We ran SevenNet-0 (machine-learned potential) on KYHf2O6 (P4/mmm, no. 123) and found that its E_form is -3.23 eV/atom. As measured, ZrSe2 (P-3m1) has a smallest direct gap of 1.61 eV. We ran HSE06@PBE on ZrSe2 (Pca2_1, no. 29) and found that its computed smallest direct gap is 1.759 eV.